Simulation summary

Within r²SCAN, InMn$_{31}$N$_{32}$ in I4/mmm is found to have a bulk modulus B of 202 GPa.

The (211) surface plane of Pt$_8$Lu in I4/mmm was studied in r²SCAN, where its surface energy γ equals 1.88 J m-2.

Within r2SCAN+U, MoInO$_4$ in Cmmm is found to have an E$_f$ of -1.96 eV atom⁻¹.

Within r2SCAN+rVV10, Y$_5$SiTe$_5$ in C2/m is found to have a theoretical density of 5.48 g/cm³, an E$_{compound}$ − E$_{competing}$ phases of 0 meV/atom, a cohesive energy of 5.11 eV atom⁻¹ and an electronic DOS g(E$_F$) of 0.22 per eV per atom.

The (221) surface plane of Zn$_5$Mn$_3$ in Cmmm was studied in RPBE, where its E$_{ad}$ of H using RPBE equals -0.40 eV, its E$_{ads}$ of OH (RPBE) equals -0.57 eV and its E$_{ads}$(H) − E$_{ads}$(OH) (RPBE) equals 0.17 eV.

The (210) surface plane of BeCdTe$_2$ in Pna2$_1$ was studied in r2SCAN+rVV10, where its surface energy γ equals 0.41 J m-2.

The (001) surface plane of Ru$_3$Ta$_2$Ca in P4/mmm was studied in r²SCAN, where its surface energy γ equals 1.15 J m-2.

Within r2SCAN+rVV10, Al$_6$Zn$_2$Cu$_4$Th in Immm is found to have a theoretical density of 6.62 g/cm³, an E$_{compound}$ − E$_{competing}$ phases of 6 meV/atom, a cohesive energy of 4.05 eV atom⁻¹ and an electronic DOS g(E$_F$) of 0.24 per eV per atom.

Within HSE06, AgAsS2 in R-3 is found to have a calculated minimum vertical gap between the valence and conduction bands of 2.34 eV and a calculated band gap with SOC of 2.16 eV. In the lab, AgAsS2 (C2/c) shows a band gap of 1.95 eV (powder, diffuse reflectance absorption edge). In the lab, AgAsS2 (phase not stated) shows a smallest direct gap of 2.14 eV (293 K, photoconductivity spectral maximum).

CdTmCsSe$_3$ in Cmcm was studied in r2SCAN+rVV10, where its theoretical density equals 5.93 g/cm³ and its E$_{compound}$ − E$_{competing}$ phases equals 0 meV/atom.

Within r2SCAN+rVV10, the (201) surface of Ag2SnTe2Se in Cmc21 (remark: perhaps lowered by a distortion) is found to have a surface energy γ of 0.37 J m-2.

Ru-site Mo ($\mathrm{Mo_{Ru}}$) in RuO$_4$ (ruthenium(VIII) oxide) in P$\bar{4}$3n was studied in r2SCAN+rVV10, against HSE06's band edges, where its donor ionisation energy (E$_C$ − E$_D$) equals 0.90 eV and its deepest defect level measured from the nearest band edge equals 0.90 eV.

GaMgF$_5$ in P$\bar{1}$ was studied in r²SCAN, where its magnetic moment equals 0.00 Bohr magnetons per atom.

BiSn$_4$In in C2/m was studied in r²SCAN, where its volume per atom equals 28.4 Å^3/atom.

PbRh$_5$Sb$_3$ in Cmcm was studied in r²SCAN, where its theoretical density equals 10.03 g/cm³, its E$_{compound}$ − E$_{competing}$ phases equals 130 meV/atom, its cohesive energy equals 4.47 eV atom⁻¹ and its electronic DOS g(E$_F$) equals 0.60 per eV per atom.

Within r²SCAN, LaSrCl$_5$ in C2/c is found to have an E$_f$ of -2.77 eV atom⁻¹.

SnTi$_3$O in Cmcm was studied in LDA, where its volume per atom equals 14.1 Å^3/atom.

The (211) surface plane of PbCd$_7$Be$_8$Ge$_{16}$P$_{32}$ in I$\bar{4}$ was studied in r²SCAN (remark: perhaps lowered by a distortion), where its surface energy γ equals 0.69 J m-2.

Within r²SCAN, the F interstitial ($\mathrm{F_{i}}$) in Sn$_2$GaPd$_9$ in I4mm is found to have a binding energy of a single interstitial F atom of 0.73 eV, a relaxation volume Ω$_{rel}$ of an interstitial fluorine atom of 16.5 Å3 and a F-induced change in net cell magnetic moment (one atom added) of 0.00 μ_B.

Within r2SCAN+rVV10, the (201) surface plane of Bi$_8$Ga$_{15}$CuP$_8$ in C2 is found to have a surface energy γ of 0.71 J m-2.

DyCd3 in Cmcm was studied in r²SCAN (remark: 4f moments left out), where its magnetic moment equals 0.00 Bohr magnetons per atom.

Within r²SCAN, the (40$\bar{1}$) surface plane of GaCo$_4$Fe$_7$ in C2/m is found to have a vacuum work function of 4.76 eV.

Within r²SCAN, ZnRhHo in Pnma is found to have a bulk modulus B of 114 GPa.

Within HSE06, SnBe$_2$GeP$_4$ in I$\bar{4}$ is found to have a calculated minimum vertical gap between the valence and conduction bands of 1.83 eV, a theoretical density of 3.73 g/cm³ and an E$_{compound}$ − E$_{competing}$ phases of 18 meV/atom.

Within r²SCAN, the (21$\bar{3}$0) surface plane of Al$_3$PtPa$_2$ in P6$_3$/mmc is found to have a vacuum work function of 3.48 eV.

Se-site P ($\mathrm{P_{Se}}$) in ZnCd$_2$MgSe$_4$ in I$\bar{4}$ was studied in the study of a defect (r2SCAN+rVV10, against HSE06's band edges, with one trapped carrier's self-interaction removed), where its mid-gap defect formation energy in the most favourable chemical-potential limit equals 1.08 eV.

GeTe$_2$O$_6$ in P2$_1$/c was studied in HSE06, where its calculated VBM–CBM gap equals 5.50 eV.

The H interstitial ($\mathrm{H_{i}}$) in ordered Mg$_{0.25}$Hg$_{0.75}$Se in P$\bar{4}$3m was studied in a hydrogen-like model (on r2SCAN+rVV10's band mass) (remark: a hydrogen-like estimate), where its deepest defect level measured from the nearest band edge equals 0.00 eV and its donor ionisation energy (E$_C$ − E$_D$) equals 0.00 eV.

Ta$_5$Te$_2$ in I4/mmm was studied in rev-vdW-DF2, where its volume per atom equals 21.1 Å^3/atom.

Within r²SCAN, Ti$_4$CO in R$\bar{3}$m is found to have a bulk modulus B of 154 GPa.

Within r²SCAN, Sc3MgCo2 in P4/mmm is found to have a largest site-resolved magnetic moment of 1.32 μ_B, a magnetization of 0.11 T, an absolute spin polarisation at the Fermi level of 86 % and an energy of the lowest non-ferromagnetic order relative to the ferromagnetic state of 12 meV per magnetic atom.

Ti2Sn3 in Fmmm was studied in r²SCAN, where its E$_f$ equals -0.05 eV atom⁻¹.